trigonal EuZn2P2 [P-3m1, No. 164] by revPBE => Eu spin moment 6.75 μB
MgTa2O6 [P42/mnm] by r2SCAN => calculated band-gap energy 3.40 eV [expt.: optical gap 4.28 eV (at an unstated temperature, from the absorption edge in transmission, on a single crystal)]
HgIn2Se4 [I-4] by MS2 => length of lattice vector a 5.913 Å, lattice constant c 11.645 Å [expt.: a = 5.764, c = 11.8 Å (defect chalcopyrite, 298 K)]
wurtzite CdS [P63mc] by optB86b-vdW => elastic tensor component C33 88.9 GPa, elastic tensor component C44 13.3 GPa, elastic tensor component C66 14.6 GPa [expt.: C33 93.8 GPa (hexagonal, class 6mm), C44 14.9 GPa, C66 16.3 GPa (300 K)]
body-centered orthorhombic BeH2 by HSE06 => length of lattice vector a 4.117 Å, length of lattice vector b 8.925 Å, lattice constant c 7.618 Å [expt.: a = 4.16, b = 9.082, c = 7.707 Å (diffraction, on the paper's own axes)]
delta-AuSn by PBE => formation energy per atom -0.19 eV/atom [expt.: formation enthalpy -30.5 kJ/mol, or -0.158 eV per atom (at 273 K, by metal solution calorimetry)]
monoclinic Tl2TeI6 [P2_1/c, No. 14] by BLYP (remark: it relaxed far from the starting structure) => cell volume per atom 58.9 A^3/atom [expt.: volume 40.12 Å³/atom (diffraction)]
CoSb3 skutterudite by OFR2 => cell volume per atom 22.8 A^3/atom [expt.: volume 23.05 Å³/atom (diffraction)]
beta-GeS2 [P2_1/c, No. 14] by HSE06 (remark: it relaxed far from the starting structure) => length of lattice vector a 6.819 Å, length of lattice vector b 16.422 Å, lattice constant c 13.400 Å, beta 91.76 deg [expt.: a = 6.695, b = 16.037, c = 11.423 Å (monoclinic layered, single crystal, 300 K, single-crystal X-ray diffraction, on the paper's own axes)]
rock-salt TiN [Fm-3m] by PET-OMat, harmonic, on a structure that the potential relaxed and DFT didn't => Γ-point TO mode frequency 487 1/cm
Cs2AgBiBr6 [Fm-3m] by SCAN (remark: without LO-TO splitting) => maximum zone-center phonon frequency (no LO-TO splitting) 174 1/cm [expt.: highest zone-centre phonon 177 cm⁻¹ (by Raman spectroscopy, on a single crystal)]
columbite CoNb2O6 by r²SCAN+D4 => Co spin moment 2.54 μB
zinc-blende InP by HSE06 => calculated min. direct gap 1.36 eV [expt.: band gap 1.42 eV (Varshni fit to 0 K)]
LBO (LiB3O5) [Pna2_1, No. 33], with r2SCAN cell and atomic positions by RPA => cohesive energy 6.02 eV/atom
hexagonal CaTa4O11 [P6_322, No. 182] by r²SCAN0 => length of lattice vector a 6.187 Å, lattice constant c 12.228 Å [expt.: a = 6.213, c = 12.265 Å (powder, Guinier X-ray diffraction)]
cubic perovskite SrTiO3 by r²SCANh => calculated min. direct gap 3.47 eV [expt.: smallest direct gap 3.75 eV (cubic perovskite, Γ-Γ)]